Calculated properties

According to HSE06, CdSiO3 (R-3) has a theoretical least direct gap of 4.31 eV. When CdSiO3 (P21/c) is measured, the band gap is 5.1 eV (powder, 10 K, synchrotron UV-VUV luminescence excitation edge).

According to HSE06, cubic Ra2HgBr6 (Fm-3m) has a theoretical band gap of 2.7 eV.